First-principles data

r²SCAN gives cubic GaPdRhFe (F-43m) a calculated density of 10.09 g/cm^3, a mean nearest-neighbor separation of 2.616 Å, a cell length a of 6.042 Å and a mean bond length between the Fe site and its 8 nearest neighbours of 2.616 Å. r²SCAN gives Ti5Cu4Al (P4/mmm) a calculated density of 5.970 g/cm^3, a mean nearest-neighbor separation of 2.690 Å, a cell length a of 2.802 Å, a cell parameter along the c axis of 18.43 Å and a mean bond length between the Cu site and its 8 nearest neighbours of 2.679 Å. r²SCAN gives Ba3P2O2Se6 (P-3m1) a calculated density of 4.454 g/cm^3, a mean nearest-neighbor separation of 2.136 Å, a cell length a of 7.271 Å, a cell parameter along the c axis of 7.978 Å and an average Se-site bond length (first coordination sphere) of 2.210 Å. HSE predicts that cubic Li₆PSe₅Cl (F-43m) has a calculated density of 2.691 g/cm^3, a mean nearest-neighbor separation of 2.444 Å, a cell length a of 10.75 Å and an average Se-site bond length (first coordination sphere) of 2.334 Å. r²SCAN predicts that hexagonal AlZnMg₂ (P6₃/mmc) has a calculated density of 3.094 g/cm^3, a mean nearest-neighbor separation of 2.748 Å, a cell length a of 4.452 Å, a cell parameter along the c axis of 8.818 Å and a mean bond length between the Zn site and its 11 nearest neighbours of 2.852 Å. r²SCAN predicts that rhombohedral Mn₄GeTe₅ (R-3m) (remark: not the ground state) has a calculated density of 6.045 g/cm^3, a mean nearest-neighbor separation of 2.937 Å, a cell length a of 4.165 Å, a cell parameter along the c axis of 51.03 Å and a mean bond length between the Mn site and its 6 nearest neighbours of 2.935 Å. r2SCAN+D3(BJ) predicts that monoclinic Sc₆SiC₂I₆ (C2/m) has a calculated density of 4.844 g/cm^3, a mean nearest-neighbor separation of 2.618 Å, a cell length a of 6.518 Å, a lattice constant b of 11.29 Å, a cell parameter along the c axis of 10.32 Å and a conventional unit cell angle β of 102.1 °. GGA-PBEsol gives tetragonal AlInTe₂ (I4/mcm) (starting from the C2/c structure) a calculated density of 5.703 g/cm^3, a mean nearest-neighbor separation of 2.822 Å, a cell length a of 8.321 Å, a cell parameter along the c axis of 6.678 Å and a minimum distance from In to any other atom of 3.339 Å. GGA-PBEsol predicts that Ba2BiI (P4/mmm) has a calculated density of 5.881 g/cm^3, a mean nearest-neighbor separation of 3.467 Å, a cell length a of 4.986 Å, a cell parameter along the c axis of 6.935 Å and a mean bond length between the Ba site and its 6 nearest neighbours of 3.506 Å. r²SCAN predicts that tetragonal Cd₂AgPt₃ (P4/mmm) has a calculated density of 15.12 g/cm^3, a mean nearest-neighbor separation of 2.846 Å, a cell length a of 2.924 Å, a cell parameter along the c axis of 11.79 Å and a mean bond length between the Cd site and its 12 nearest neighbours of 2.878 Å. rev-vdW-DF2 gives SnBr2 (P-3m1) a calculated density of 4.532 g/cm^3, a mean nearest-neighbor separation of 3.013 Å, a cell length a of 4.322 Å, a cell parameter along the c axis of 6.307 Å and a mean bond length between the Sn site and its 6 nearest neighbours of 3.013 Å. Experimentally, SnBr2 (Pnma) has a density of 4.923 g/cm³. GGA-PBEsol gives hexagonal LiBaP (P6₃/mmc) a calculated density of 3.931 g/cm^3, a mean nearest-neighbor separation of 2.839 Å, a cell length a of 4.474 Å, a cell parameter along the c axis of 8.538 Å and a mean bond length between the Ba site and its 12 nearest neighbours of 3.351 Å. In the lab, it shows a = 4.5, c = 8.605 Å (diffraction cell quoted from ICSD 416890).